When Ti4Ta2C5 (space group C2/m, no. 12) is calculated with r²SCAN, the bulk modulus K is 231 GPa.
When Y9Ga5S21 (space group R3, no. 146) is calculated with r²SCAN, the bulk modulus K is 62 GPa.
When La2MoO6 (space group I41/acd, no. 142) is calculated with r²SCAN, the bulk modulus K is 104 GPa.
We ran r²SCAN on Cu8AlSi2 (space group Immm, no. 71) and found that its bulk modulus K is 147 GPa.
We ran r²SCAN on cinnabar-type HgTe and found that its bulk modulus K is 13 GPa. Measurements on HgTe (F-43m) find a bulk modulus of 42.3 GPa.
When YRh3 (space group P63/mmc) is calculated with r2SCAN+rVV10, the bulk modulus K is 187 GPa.
When Ba2CoTeO6 (space group C2/m, no. 12) is calculated with r2SCAN+U, the bulk modulus K is 119 GPa.
We ran r2SCAN+rVV10 on AgHg2InSe4 (space group I-42m, no. 121) and found that its bulk modulus K is 51 GPa.
We ran r²SCAN on Li2C2 (space group Immm) and found that its bulk modulus K is 44 GPa. In the lab, it shows a bulk modulus of 39 GPa (powder, synchrotron XRD in a diamond anvil cell).
When TiCoNi2 (space group P4/mmm, no. 123) is calculated with r²SCAN, the bulk modulus K is 207 GPa.
We ran r²SCAN on Ca3NCl3 (space group P21/m, no. 11) and found that its bulk modulus K is 36 GPa.
When Mn2Pd3CuIn2 (space group R3m) is calculated with r²SCAN, the bulk modulus K is 129 GPa.
We ran r²SCAN on Y2IrAl8 (space group P4/mmm, no. 123) and found that its bulk modulus K is 96 GPa.
We ran r²SCAN on Y4HfIr5 (space group P4/mmm) and found that its bulk modulus K is 151 GPa.
We ran r2SCAN+rVV10 on CsYS4 (space group P4/nbm) and found that its bulk modulus K is 48 GPa.
We ran LDA on CaNi2Si (space group P63/mmc, no. 194) and found that its bulk modulus K is 93 GPa.